DFT results

* trigonal GaInSc₂O₆ in P3̄m1, trigonal, uniaxially strained by -1% along [0001]: r2SCAN meta-GGA strain-induced change in total energy 1.023 meV atom⁻¹, applied uniaxial stress (σ > 0 for tension) -2.399 GPa
* tetragonal TaAl₃ (tantalum trialuminide) in P4/mmm, tetragonal: DFT-LDA (remark: doubtful) near-Fermi-level density of states (DOS, window half-width ≈ 0.2 eV) 0.384 states/eV per atom
* trigonal Ti₂Hf₂SSe₇ in P3m1, trigonal: vdW-DF2 volume 26.4 Å³ per atom
* Ag4LaY in F-43m: r2SCAN meta-GGA min. optical phonon freq. at Γ (imag. as negative) 61.53 1/cm
* BaPbF4 in P4/mmm: SevenNet-l3i5 (machine-learned potential) min. optical phonon freq. at Γ (imag. as negative) 19.49 1/cm
* AlSnSe3 in P-31m, on the lattice of InSnSe3: r2SCAN+D3(BJ) mean nearest-neighbor separation 2.614 angstrom, average Al-site bond length (6 nearest neighbors) 2.654 angstrom
* orthorhombic MgPt₃ in Cmmm, orthorhombic: rev-vdW-DF2 E_f -0.54 eV/atom; vs experiment: MgPt3 (Pm-3m): formation enthalpy = -178 kJ/mol (powder, 298 K, solution calorimetry in tin)
* RbK2LaI6 in R3: r2SCAN meta-GGA theoretical direct band gap 3.711 eV
* tetragonal AlPtLaSi₂ in I4mm, tetragonal: LDA (VWN) near-Fermi-level density of states (DOS, window half-width ≈ 0.2 eV) 0.370 states/eV per atom
* SrSiN2 in I-42d: RPA@r2SCAN E_f -1.26 eV/atom
* orthorhombic AgY₂Ge in Amm2, orthorhombic: DFT (PBEsol) min. optical phonon freq. at Γ (imag. as negative) 86.29 1/cm, electron-phonon mass enhancement parameter λ 0.239, mean free path of electrons at room temperature 5.392 nm
* chalcopyrite AgAlSe2 in I-42d, -1% uniaxial strain along [100]: r2SCAN+D4 strain-induced change in total energy 0.266 meV atom⁻¹, applied uniaxial stress (σ > 0 for tension) -0.346 GPa
* rhombohedral La₂OSeF₂ in R3̄m, rhombohedral: SevenNet-l3i5 (machine-learned potential) E_f -3.48 eV/atom
* anatase TiO2 in I41/amd, -0.8% uniaxial strain along [001]: DD-RSH-CAM theoretical energy band gap 4.61 eV; vs experiment: unstrained TiO2 (anatase, I41/amd): band gap = 3.2 eV
* orthorhombic HfSr₂S₄ in Pbam, orthorhombic: r2SCAN meta-GGA min. optical phonon freq. at Γ (imag. as negative) 20.29 1/cm, orientation-averaged phonon thermal conductivity at room temperature 2.360 W/(m·K), Tr(κL)/3 at room temperature with zero isotopic mass variance 2.367 W/(m·K)
* tetragonal MgHg₂PbS₄ in I4̄, tetragonal: DFT (PBEsol) relative permittivity εr (electronic contribution, averaged over directions) 7.258, long-wavelength index of refraction (isotropic average) 2.694
* NiAs-type MgSe in P63/mmc, +1% biaxial strain in the (0001) plane: r2SCAN meta-GGA strain perpendicular to the (0001) plane -0.361 %
* wurtzite ZnS in P63mc, +1.5% uniaxial strain along [1-100]: r2SCAN meta-GGA volume 19.7 Å³ per atom; vs experiment: unstrained ZnS (P63mc): volume = 19.81 Å³/atom (diffraction)
* TiAg in Pmma, +2.4% biaxial strain in the (010) plane, other dimensions held: DFT-LDA net magnetization 0.24 μB/atom
* orthorhombic PtRhRuV in Pmmm, orthorhombic: DFT-LDA near-Fermi-level density of states (DOS, window half-width ≈ 0.2 eV) 0.582 states/eV per atom, average vF 4.776 10⁵ m/s
* ZrNbAl4 in F-43m: r2SCAN meta-GGA volume 16.6 Å³ per atom
* Sc5AuS8 in F-43m: r2SCAN meta-GGA harmonic average of the effective mass of holes over crystal directions 0.788 m_e
* TiTaSb in I4/mmm, +5.4% shear strain between [001] and [110]: rev-vdW-DF2 theoretical energy band gap 0.00 eV
* tetragonal Mo₂CaO₄ in I4₁/amd, tetragonal, +3.6% axial strain along [100] at fixed cross-section: HSE06 hybrid DFT (remark: without LO-TO splitting) maximum zone-center phonon frequency (no LO-TO splitting) 573 1/cm